compound	symmetry	case	functional	remark	result	expt.
Ag2BeSiTeSe3	P1, #1	-	DFT-r2SCAN	-	atomic volume 23.7 Å3/atom	-
MgRbSb	P4/nmm, #129	(100)-oriented surface, 12.1 Å thick layer	DFT-PBEsol	-	theoretical bandgap energy 0.81 eV	-
SnMg4Te2Se3	Cm, #8	-	DFT-HSE06	-	atomic volume 30.4 Å3/atom	-
Ca2PdCuAl4	Amm2	neutral Al vacancy (12-fold site), 32-atom cell, from the pure elements	SevenNet-0 (machine-learned potential)	-	formation enthalpy 1.37 eV	-
YScAsSe	R3m	neutral Y vacancy, 52-atom cell, from the pure elements	PET-OMat-S (machine-learned potential)	-	formation enthalpy 2.49 eV	-
GaCo3C	Pm-3m, #221	B-for-C substitution, 1-in-7 replacement	DFT-HSE06	-	average DOS within approximately ±0.4 eV of the Fermi level 0.363 states/eV per atom	-
InNiY2	P4/mmm, #123	-	MGGAC	doubtful	average Fermi velocity 4.851 10⁵ m/s	-
In2ZnLa3	P-3m1, #164	(10-10)-oriented surface, 9.4 Å thick layer	HISS	-	average DOS within approximately ±0.2 eV of the Fermi level 0.665 states/eV per atom	-
Ga4InSb5	Imm2, #44	-	DFT-PBEsol	-	min. optical phonon freq. at Γ (imag. as negative) 38.83 1/cm	-
GaIn5TeSe5	P3m1, #156	Cd-for-Ga substitution, 1-in-4 replacement	r2SCAN+D3(BJ)	-	lattice parameter along the a axis 4.054 Å; c-axis lattice parameter 25.14 Å; average bond length at the dopant site (4 nearest neighbors) 2.688 Å; atomic volume change ΔΩ/Ω_0 0.584 %	-
SnPb5S4Se2	P-3m1, #164	-	vdW-DF-cx	doubtful: it includes the strain energy of another functional's geometry	formation energy from the elements -0.61 eV/atom	-
zinc oxide	R3m, #160	(11-20)-oriented surface, 9.7 Å thick layer	PET-MAD-S 1.6 (machine-learned potential)	-	surface formation energy 1.17 J m-2	-
Ti4Si2CN	P-3m1, #164	Al-for-Si substitution, 1-in-8 replacement	r2SCAN+D3(BJ)	-	substitutional energy 0.27 eV	-
triclinic bismuth tantalate	-	C-for-O substitution (site 2 of 8), doped with 3.12% carbon	DD-RSH-CAM	-	theoretical max. energy gap near E_F 2.752 eV; theoretical E_gap (HOMO-LUMO) 2.752 eV; net magnetic moment of the simulation cell (spin only) 2 Bohr magnetons; largest local spin magnetic moment μ_spin 1.167 Bohr magnetons	undoped BiTaO4 (P-1): band gap = 2.77 eV (powder, UV-visible diffuse reflectance)
L21 AlCo2Ta	-	Pb-for-Al substitution, 1-in-8 replacement	DFT-PBEsol	-	lattice parameter along the a axis 5.928 Å; average bond length at the dopant site (8 nearest neighbors) 2.651 Å; atomic volume change ΔΩ/Ω_0 2.011 %	-
In4P3As	I212121, #24	Ge-for-As substitution, 1-in-4 replacement	DFT-r2SCAN	doubtful	theoretical max. energy gap near E_F 0.540 eV	-
ZnRh2Sr	R-3m, #166	(10-10)-oriented surface, 7.6 Å thick layer	vdW-DF2	-	average DOS within approximately ±0.2 eV of the Fermi level 1.068 states/eV per atom	-
In4AgCuSb2Se4	C222, #21	-	PET-MAD-S 1.6 (machine-learned potential)	-	elastic Debye temperature θ_D 186.6 K	-
TaWVC3	P3m1, #156	(11-20)-oriented surface, 9.2 Å thick layer	HISS+SOC	-	vacuum work function 4.16 eV	-
GaPtPd5La2	Cm, #8	-	DFT-r2SCAN	-	average nearest-neighbor distance around Pt (CN = 10) 2.849 Å; average nearest-neighbor distance around Pd (CN = 10) 2.889 Å	-
Al2NiIr2Ru3	P4/mmm, #123	-	DFT-r2SCAN	-	average DOS within approximately ±0.2 eV of the Fermi level 0.681 states/eV per atom	-
AlGaS3	-	neutral S vacancy defect (next to 3 Al and 1 Ga) in a sheet, calculated in a cell of 20 atoms	DFT-PBEsol	doubtful	ionization potential 6.18 eV	-
Sc3Pd2Al3Si	P-62m	(10-10) surface, 18.4 Å film	PET-MAD-S 1.6 (machine-learned potential)	-	surface formation energy 1.65 J m-2	-
Ge3S2Se	P21/m	Te substituting for S (site 2 of 2), 1 in 8	DFT (LDA)	doubtful: it includes the strain energy of another functional's geometry	substitutional energy 0.86 eV	-
La3NPBi	P21/m, #11	-	SOGGA	-	average DOS within approximately ±0.4 eV of the Fermi level 0.171 states/eV per atom	-
kesterite-type ZnCu2GeTe4	-	Al-for-Ge substitution, 1-in-5 replacement	DFT-PBEsol	doubtful	substitutional energy -0.94 eV	-
Nb2Zr2Hf3N7	R3m, #160	-	SG4	-	average DOS within approximately ±0.4 eV of the Fermi level 0.340 states/eV per atom	-
Rb2PdN2O4Cl2	Cmce	(001) surface, 11.6 Å film	DFT-HSE06	-	mean NN distance 1.822 Å; slab thickness between the outermost nuclei 11.24 Å; shortest interatomic distance 1.222 Å	-
Bi2LuO4At	P4/mmm, #123	Pb-for-Bi substitution, 1-in-8 replacement	BLYP	doubtful	net magnetic moment of the simulation cell (spin only) 0.335 Bohr magnetons; largest local spin magnetic moment μ_spin 0.072 Bohr magnetons	-
GaAg2Y8	-	(100) thin film, approximately 8 Å thick, indexed in the ordered unit cell, with Cu on the outermost Ag sites	WC	-	average DOS within approximately ±0.2 eV of the Fermi level 1.090 states/eV per atom	-
AlFe2Ti3	P4/mmm, #123	-	DFT-PBEsol	-	formation energy from the elements -0.40 eV/atom	-
MoWSSe3	P21/m, #11	neutral W vacancy defect, 24-atom supercell, elemental reference states	DFT (LDA)	doubtful: it includes the strain energy of another functional's geometry	formation enthalpy 4.69 eV	-